DFT results

Calculations on Zn2SnGeO6 (R3) (-0.75% biaxial strain in the (0001) plane) with HSE06@PBE (remark: doubtful: the step to a band edge, which was taken from another method's bands, may not hold here) yield a computed energy band gap of 2.96 eV.

With PBE, we obtain for NiCo3Si8 (Cmmm) ((010) biaxial strain, ε = -0.8%) a cell volume per atom of 12.8 Å³ per atom.

Calculations on PbBi2Nb2O9 (I4/mmm) with MACE-MPA-0+D3(BJ) (machine-learned potential) yield a cell volume per atom of 13.8 Å³ per atom. In the lab, it shows a volume of 13.78 Å³/atom (diffraction).

With PBE, we obtain for ZnSn2O5 (Cmcm) an E_form of -1.53 eV/atom.